DFT results

When PdZr3Ni2Si3 in P3m1 is calculated with r2SCAN+rVV10, the near-Fermi-level density of states (DOS, window half-width ≈ 0.2 eV) is 0.489 states/eV per atom. We ran r2SCAN+D3(BJ) on Br4Sn in P2_1/c, No. 14 and found that its mean atomic volume is 36.3 Å3/atom. Measurements on Br4Sn (P21/c) find a volume of 38.96 Å³/atom (diffraction).